First-principles data

Ti2MnFe3 [P63/mmc], (11-21) surface by r2SCAN -> surface energy 2.51 J/m^2
TlSe-type TlInS2 [I4/mcm] by HSE06 -> calculated energy gap 1.40 eV [measured: TlInS2 (monoclinic layered, C2/c): band gap 2.23 eV (300 K, optical measurements)]